## L12 FeNi₃ [Pm3̄m], +1.5% uniaxial strain along [001]
DFT-PBEsol results
volume: 10.7 Å^3/atom
experiment: unstrained FeNi3 (Pm-3m): volume = 11.14 Å³/atom (diffraction)

## ZrTiTa₂Si₂ (zirconium titanium tantalum silicide) [Amm2]
DFT-PBEsol results
density of states within about 0.2 eV of the Fermi energy: 0.865 states/eV per atom

## PtS₂Se₂Ti [P2/m]
PBE+D3(BJ) results
volume: 19.7 Å^3/atom

## BaMnPBi [I-4m2], on the lattice of BaMnPSb
TPSS results
density of states within about 0.2 eV of the Fermi energy: 0.529 states/eV per atom
maximum atom-resolved spin moment: 3.195 μ_B